First-principles data

Calculations on monoclinic Zn2As2O7 (No. 15) with DD-r2SCANH with spin-orbit coupling yield a DD-r²SCANH direct–fundamental gap difference Eg,dir − Eg of 0.00 eV.
Calculations on Y2Ir6Ga9 (P6/mmm) with r²SCAN yield a formation enthalpy of -0.51 eV per atom.
Calculations on orthorhombic ScNiCu2 (No. 59) with r2SCAN, from the Fermi surface yield a mean plasma energy ħω_p of 4.53 eV.
With r²SCAN, we obtain for the (101) surface plane of L10 PtZn a γ_surf of 1.47 J m⁻².
Calculations on Pd7IrS8 (P-4) with r²SCAN yield a shear modulus of 36 GPa and a Young's modulus of elasticity of 100 GPa.
Calculations on rhombohedral LiZn2Ta2F15 (No. 167) with HSE yield a calculated smallest direct gap of 6.25 eV and a calculated Eg^SOC of 6.10 eV.
With r2SCAN+rVV10, we obtain for monoclinic Hg2OCl (No. 13) a mean atomic volume of 21.3 Å^3/atom. In the lab, Hg2OCl (C2/c) shows a volume of 20.11 Å³/atom (diffraction).
Calculations on monoclinic Zr5Ir3Au7 (No. 8) with r²SCAN yield a formation enthalpy of -0.71 eV per atom.
With GGA-PBEsol, we obtain for trigonal Zr7Pb3C4H4 (No. 164) a mean atomic volume of 14.8 Å^3/atom.
With r²SCAN, we obtain for monoclinic PbHf3O8 (No. 3) a calculated energy band gap of 2.89 eV.
With r²SCAN, we obtain for hexagonal La3Mg3Ni2Zn (No. 189) a calculated energy band gap of 0.00 eV.
Calculations on the (0001) surface plane of rhombohedral Cu2Ni3Mo2O10 (No. 166) (on: cation) with r2SCAN+U (remark: with the H2O split) yield an adsorption energy E_ads of H2O on a surface metal or metalloid cation of -1.59 eV and an E_ads(H2O) − E_ads(NH3) on a metal or metalloid ion of 0.37 eV.
With r²SCAN, we obtain for La4Ge2N (I4/mmm) a bulk modulus of 69 GPa.
With r²SCAN, we obtain for a neutral O vacancy in KBaTi4Si8O24 (C2/m) a M_tot(with vacancy) − M_tot(pristine) of -2 Bohr magnetons.
Calculations on Mg2CdO3 (Fddd) with a learned potential, on a structure that the potential relaxed and DFT didn't yield a MLIP-relaxed volume (no DFT relaxation) of 10.46 Å^3/atom, an E_f (MLIP energy and geometry, not DFT-relaxed) of -2.438 eV per atom and a MLP-predicted formation energy with respect to competing phases for a structure relaxed by the MLP only, without DFT of 80 meV/atom.
Calculations on tetragonal K2NiO2 (No. 139) with r²SCAN yield a mass density of 2.86 g/cm³, a signed distance to the hull of all other phases (positive above) of -28 meV/atom and an atomisation energy per atom of 3.74 eV per atom.